## tetragonal MgPd2In4 (space group P4/mmm)
r²SCAN results
ΔE_f: -0.4 eV per atom

## Mg6TeS5 (space group C2/m)
HSE results
ΔE_f: -1.4 eV per atom

## monoclinic YMoN3 (space group C2/c)
HSE results
ΔE_f: -0.9 eV per atom

## beta-barium hydroxide
r²SCAN+rVV10 results
ΔE_f: -2.0 eV per atom
expt.: formation enthalpy -946.5 kJ/mol

## monoclinic Ba2NpO5 (space group C2/c)
r²SCAN results
ΔE_f: -3.3 eV per atom

## monoclinic Cu2SnSe2S (space group Cc)
r²SCAN results
ΔE_f: -0.4 eV per atom

## trigonal Ca3Ag2Ge (space group P-3m1)
r²SCAN results
ΔE_f: -0.5 eV per atom

## rhombohedral ZnAlPSe (space group R3m)
r²SCAN+rVV10 results
ΔE_f: -0.8 eV per atom

## Co3Al (space group Fm-3m)
r²SCAN results
ΔE_f: -0.2 eV per atom

## orthorhombic barium chloride
optB86b-vdW results
ΔE_f: -2.8 eV per atom
expt.: formation enthalpy -855 kJ/mol (298 K)

## Zn2SnO4 (space group R-3)
HSE results
ΔE_f: -1.5 eV per atom

## tetragonal CdTl (space group P4/nmm)
r²SCAN+rVV10 results
ΔE_f: 0.0 eV per atom

## trigonal CaPbTeO6 (space group P312)
r²SCAN results
ΔE_f: -1.6 eV per atom

## orthorhombic FeNiAl5 (space group Cmcm)
r²SCAN results
ΔE_f: -0.4 eV per atom

## tetragonal LaCoGe3 (space group I4mm)
r²SCAN results
ΔE_f: -0.6 eV per atom

## monoclinic Ag2TiTe3 (space group C2/m)
r²SCAN results
ΔE_f: -0.4 eV per atom

## In2S3 (space group I41md)
r²SCAN+rVV10 results
ΔE_f: -0.7 eV per atom
expt.: In2S3 (I41/amd): formation enthalpy -82.8 kcal/mol (Knudsen mass spectrometry)

## orthorhombic Sc3Sb2Se (space group Immm)
r²SCAN+rVV10 results
ΔE_f: -1.4 eV per atom

## trigonal Y3Bi2Se (space group P-3m1)
r²SCAN+rVV10 results
ΔE_f: -1.4 eV per atom

## Al2MoO6 (space group P42/mnm)
HSE results
ΔE_f: -2.5 eV per atom

## La4GaTe3 (space group P2/c)
r²SCAN results
ΔE_f: -1.6 eV per atom

## grossite CA2
r²SCAN results
ΔE_f: -3.3 eV per atom
expt.: formation enthalpy -4004 kJ/mol (298 K)

## tetragonal BaRh2Ge2 (space group I4/mmm)
r²SCAN results
ΔE_f: -0.8 eV per atom

## BaCdAsF (space group P4/nmm)
r²SCAN+rVV10 results
ΔE_f: -2.1 eV per atom

## Nd2CoS (space group Cmcm)
r²SCAN results
ΔE_f: -1.2 eV per atom

## Sr3AlN3 (space group P63/m)
HSE results
ΔE_f: -0.8 eV per atom

## tetragonal LaRh3P (space group I4mm)
r²SCAN results
ΔE_f: -1.0 eV per atom

## CdBeS2 (space group Pna21)
r²SCANh results
ΔE_f: -1.0 eV per atom

## Ca2Pb3Bi3 (space group Pmmm)
r²SCAN results
ΔE_f: -0.4 eV per atom

## Zn5SeS4 (space group I-4)
r²SCAN+rVV10 results
ΔE_f: -0.9 eV per atom

## cubic Tl2Mn2(SO4)3 (space group P213)
r²SCAN+U results
ΔE_f: -1.7 eV per atom

## tetragonal Pd3Te (space group I-4)
r²SCAN results
ΔE_f: -0.2 eV per atom